{"compound": "orthorhombic BaCa₂Se₂S", "space_group": "Imm2", "method": "DFT (PBEsol)", "max. Γ phonon freq. (computed cell) [cm-1]": 233.0}
{"compound": "orthorhombic Hf₄N₄At₃Br", "space_group": "Fmm2", "method": "HSE06+D3(BJ)", "VRH shear modulus G [GPa]": 33.05, "Hill-averaged Young's modulus [GPa]": 81.09, "max. Γ phonon freq. (computed cell) [cm-1]": 805.6, "HfNAt–HfNBr mixing energy (Pmmn endmembers as reference) [meV per atom]": 2.144, "ν_VRH": 0.227}
{"compound": "alpha-AuO₂F₆", "expt.": "a = 4.933, b = 4.973, c = 5.006 Å (diffraction, on the paper's own axes)", "method": "r2SCAN+D3(BJ)", "unit-cell parameter a [Å]": 4.982, "b-axis length [Å]": 5.022, "c-axis lattice parameter [Å]": 5.103, "ρ [g cm⁻³]": 4.843, "average nearest-neighbor distance [Å]": 1.736, "minimum distance from O to its nearest neighbors [Å]": 1.135}
{"compound": "cubic TaCu₃", "space_group": "Fm3̄m", "method": "rSCAN", "DOS near EF (about ±0.2 eV) [states/eV per atom]": 0.345, "average Fermi velocity [10⁵ m/s]": 4.717}
{"compound": "orthorhombic SrCdCu₄O₆", "space_group": "Pmm2", "system": "(001) plane strained biaxially by +3.6%", "method": "r2SCAN meta-GGA", "volume per atom [Å³/atom]": 13}
{"compound": "ZrSnSe2Te2", "space_group": "P3m1", "method": "r2SCAN+rVV10", "volume per atom [Å³/atom]": 29}
{"compound": "Y2O2BrI", "space_group": "P4mm", "method": "DFT-LDA", "remark": "doubtful", "hole effective mass mh* harmonically averaged over directions [m_e]": 0.674}
{"compound": "orthorhombic BaAl₂S₂Se₂", "space_group": "Cccm", "method": "DFT-LDA", "formation energy [eV atom⁻¹]": -1.4}
{"compound": "MgHg4STe4", "space_group": "I-4m2", "system": "-1.5% biaxial strain in the (001) plane", "method": "MACE-MPA-0 (machine-learned potential)", "E(ε) − E(0) [meV per atom]": 1.998, "mean in-plane stress (negative in compression) [GPa]": -0.625}
{"compound": "HgZn3Se2Te2", "space_group": "P3m1", "system": "+3% uniaxial strain along [11-20], other dimensions held", "method": "N12", "lowest optical phonon frequency at Γ (imaginary shown as negative) [cm-1]": 24.47}
{"compound": "ScIn2GaN4", "space_group": "C2/m", "method": "DFT (PBEsol)", "volume per atom [Å³/atom]": 11}
{"compound": "Ir2CuAl", "space_group": "Fm-3m", "method": "DFT-LDA", "formation energy [eV atom⁻¹]": -0.4}
{"compound": "Tl2Ga3P3S3", "space_group": "Pm", "system": "on the lattice of Tl2In3P3S3", "method": "DD-RSH-CAM", "computed smallest direct gap [eV]": 1.077}
{"compound": "NbRuIrCo", "space_group": "Pmmm", "system": "+0.8% biaxial strain in the (001) plane", "method": "r2SCAN+rVV10", "DOS near EF (about ±0.2 eV) [states/eV per atom]": 0.766, "average Fermi velocity [10⁵ m/s]": 4.297, "E(ε) − E(0) [meV per atom]": 2.627, "mean in-plane stress (negative in compression) [GPa]": 3.704}
{"compound": "tetragonal iron disilicide (FeSi₂)", "space_group": "P4/mmm", "expt.": "FeSi2 (beta (orthorhombic), Cmce): band gap 0.81 eV (single crystal, 4 K, optical transmission)", "method": "HISS", "computed electronic band gap [eV]": 0.0}
{"compound": "trigonal TiSi₃C₄", "space_group": "P3m1", "method": "r2SCAN meta-GGA", "formation energy [eV atom⁻¹]": -0.3}
{"compound": "rhombohedral InGa₃AsBi₃", "space_group": "R3m", "method": "optB88-vdW", "DOS near EF (about ±0.2 eV) [states/eV per atom]": 0.134}
{"compound": "hexagonal Co₅PtCu₆", "space_group": "P6̄2m", "method": "DFT (PBEsol)", "magnetic moment per atom [μB/atom]": 0.7}
{"compound": "tetragonal Mo₂AlRh", "space_group": "P4/mmm", "method": "r2SCAN meta-GGA", "volume per atom [Å³/atom]": 15}
{"compound": "TiTa2Cr", "space_group": "P4/mmm", "method": "MS1", "volume per atom [Å³/atom]": 16}
{"compound": "cubic TlZnF₃", "space_group": "Pm3̄m", "method": "r2SCAN meta-GGA", "ρ [g cm⁻³]": 7.754, "average nearest-neighbor distance [Å]": 2.231, "unit-cell parameter a [Å]": 4.121, "mean Tl-site bond distance (CN = 12) [Å]": 2.914}
{"compound": "triclinic CoSnCl₅F", "space_group": "P1", "system": "pressure: 1 GPa", "method": "PBEsol+U", "maximum local spin moment [Bohr magnetons]": 2.700}
{"compound": "Mg2SnSiP4", "space_group": "I-4", "method": "DFT (PBEsol)", "C13 [GPa]": 57.20, "C33 [GPa]": 80.66, "C44 [GPa]": 42.11, "ν_VRH": 0.313, "longitudinal acoustic velocity (polycrystalline average) [km/s]": 6.045, "polycrystalline transverse sound velocity [km/s]": 3.155}
{"compound": "cubic In₂MnZnF₆", "space_group": "Fm3̄m", "system": "(110) plane strained biaxially by +2%", "method": "MACE-MPA-0 (machine-learned potential)", "E(ε) − E(0) [meV per atom]": 3.915, "mean in-plane stress (negative in compression) [GPa]": 1.952}
{"compound": "tetragonal TaPd₂", "space_group": "I4/mmm", "method": "r2SCAN meta-GGA", "(ρλ)_ab [10⁻¹⁶ Ω m²]": 14.85, "ρ0λ along c [10⁻¹⁶ Ω m²]": 14.89}
{"compound": "orthorhombic Ag₂InGaO₄", "space_group": "Pnnm", "method": "PET-MAD-S 1.6+D3(BJ) (machine-learned potential)", "volume per atom [Å³/atom]": 13}
{"compound": "tetragonal Ir₂PtNi", "space_group": "I4̄m2", "system": "(001) plane strained biaxially by +0.75%", "method": "vdW-DF-cx", "computed electronic band gap [eV]": 0.0}
{"compound": "ScNi2Si2", "space_group": "I4/mmm", "method": "HSE06 hybrid DFT", "DOS near EF (about ±0.2 eV) [states/eV per atom]": 0.447}
{"compound": "tetragonal LaRhGe₃", "space_group": "I4mm", "method": "PET-OMAD-S (machine-learned potential)", "lowest optical phonon frequency at Γ (imaginary shown as negative) [cm-1]": 87.51}
{"compound": "Ge7Si3", "space_group": "R3m", "system": "+1.6% biaxial strain in the (11-20) plane", "method": "GFN1-xTB (tight binding)", "volume per atom [Å³/atom]": 24}
{"compound": "trigonal Pt₇Ni₂", "space_group": "P3̄1m", "system": "(112̄0)-plane biaxial strain: +2.4%, cell clamped out of plane", "method": "SevenNet-0 (machine-learned potential)", "remark": "without LO-TO splitting", "highest-frequency Γ mode without LO–TO splitting [cm-1]": 181}
{"compound": "AuAlF6", "space_group": "R-3", "method": "SOGGA11", "remark": "doubtful: a missing or small moment may come from starting with too little spin, or none", "DOS near EF (about ±0.2 eV) [states/eV per atom]": 1.190}